[r2SCAN] Sc2HfTaOs4 (space group R-3m): incompressibility = 229 GPa
[r2SCAN] radium tin oxide RaSnO3 (space group P63/mmc): net magnetization = 0.00 μB/atom
[HSE06] HgCd3Te4 (space group I-42m): calculated bandgap = 1.15 eV; vs experiment: Cd0.75Hg0.25Te (alloy, F-43m): optical gap 1.15 eV (film, electrodeposited as x = 0.72, annealed at 300 C with Hg loss, optical absorption)
[HSE06, as a correction to r2SCAN+rVV10] Mg8Hg3Al2Se12S2 (space group P-4m2), (001) face: ionization energy of the lowest-energy surface (HSE06) = 7.45 eV, electron affinity (EA) from the HSE06 hybrid functional = 5.85 eV
[GW (G0W0@r2SCAN)] Cs2SiP2 (space group Ibam), start: r²SCAN: calculated bandgap = 2.58 eV
[r2SCAN+rVV10] Ac6PtI10 (space group P-1): net magnetization = 0.00 μB/atom
[r2SCAN] palladium lead germanide PdPbGe (space group P213): enthalpy of formation = -0.12 eV per atom
[r2SCAN+rVV10] KY2ThSb2Te2 (space group P63/mmc): modulus of elasticity in shear = 26 GPa, E = 66 GPa
[r2SCAN] rubidium lutetium zirconium oxide RbLuZr2O6 (space group R-3): incompressibility = 54 GPa
[r2SCAN+rVV10] potassium zinc oxide K2ZnO2 (space group Ibam), (010) face: E_vac − E_VBM = 2.75 eV
[r2SCAN] actinium rhodium silicide AcRh2Si2 (space group P21/c), (011) face: E_vac − EF = 2.84 eV
[TDDFT on the F centre (PBE0, in an embedded cluster)] fluorite-type MgF2: TDDFT ⟨E_abs⟩ of the F center = 4.33 eV, position of the lowest-energy component of the F-center band from time-dependent DFT = 4.33 eV, F-center band splitting (TDDFT) = 0.00 eV
[r2SCAN+rVV10] TlSbO3 (space group R3m), (11-20) surface: surface energy per unit area = 1.20 J/m^2
[r2SCAN+rVV10] Zn2In2Al3SbN8 (space group P1): density = 5.65 g cm⁻³, cohesion energy = 4.47 eV per atom
[r2SCAN] Na8SrZnW2N8 (space group P1), (100) face (remark: may be polar): surface energy per unit area = 0.34 J/m^2
[r2SCAN] Mg2Cu3Ga (space group R-3m): volume = 14.6 A^3/atom
[HSE06] copper aluminum molybdenum oxide CuAlMo2O8 (space group P-1): calculated minimum direct energy gap = 3.88 eV, calculated band-gap energy (incl. SOC) = 3.80 eV
[PBEsol] Sc-Hf-Zr compound Sc6Hf2Zr (space group Amm2): enthalpy of formation = 0.00 eV per atom
[r2SCAN+rVV10] ordered Rb0.75Li0.25MgTeBr (space group P-43m): density = 3.50 g cm⁻³, formation energy with respect to competing phases = 62 meV/atom, cohesion energy = 3.11 eV per atom
[PBEsol] Pt-Ga compound Pt5Ga3 (space group Cmmm), compare: mixture: PBEsol equilibrium volume = 14.68 A^3/atom, PBEsol formation energy = -0.574 eV per atom; vs experiment: volume 14.74 Å³/atom (diffraction)
[r2SCAN] Hf-Au compound Hf5Au4 (space group I4/mmm), (001) face: E_vac − EF = 4.69 eV
[a constant relaxation time in r2SCAN with spin-orbit coupling] barium bismuth oxide Ba3BiO5 (space group C2), temperature: 300, doping: 20: n-type Seebeck coefficient S (CRTA, n = 10²⁰ cm⁻³, T = 300 K) = -61 uV/K, constant-relaxation-time thermoelectric power for 10²⁰ holes/cm³ at 300 K = 152 uV/K
[r2SCAN+rVV10] cubic perovskite CsMgCl3: density = 3.43 g cm⁻³, formation energy with respect to competing phases = 15 meV/atom, cohesion energy = 3.63 eV per atom; vs experiment: CsMgCl3 (hexagonal, CsNiCl3 type, P63/mmc): density 3.07 g/cm³ (single crystal, directly measured density)
[r2SCAN] SrAcAlTiO6 (space group P42/mmc), (210) face: surface energy per unit area = 1.56 J/m^2